DFT results

Crystal	Space group	Case	Functional	Remark	Maximum zone-center phonon frequency (no LO-TO splitting) [cm^-1]	lab value
GaAl2P3	P3m1	-	r2SCAN	without LO-TO splitting	450	-
Hf₂Nb₂MoC₅	R3̄m	-	MACE-MPA-0 (machine-learned potential)	without LO-TO splitting	675	-
ZrN	P6₃/mmc	-0.5% biaxial strain in the (0001) plane	CHGNet 0.3.0 (machine-learned potential)	without LO-TO splitting	458	-
WSi₂	Immm	on the lattice of TiSi2	PBEsol	without LO-TO splitting	361	WSi2 (I4/mmm): highest zone-centre phonon 450 cm⁻¹ (film, Raman scattering)
beta-PbO2	P42/mnm	-	PBE	without LO-TO splitting	577	highest zone-centre phonon 653 cm⁻¹ (Raman)
tetragonal PbTiO₃	-	-	r2SCAN	without LO-TO splitting	741	highest zone-centre phonon 794 cm⁻¹ (tetragonal, single crystal, A1(LO3) mode, Raman)
PbSi₅C₆	P3m1	-	MACE-MPA-0 (machine-learned potential)	without LO-TO splitting	830	-
Sr2ZrRuO6	P4/mmm	-	SevenNet-0 (machine-learned potential)	without LO-TO splitting	687	-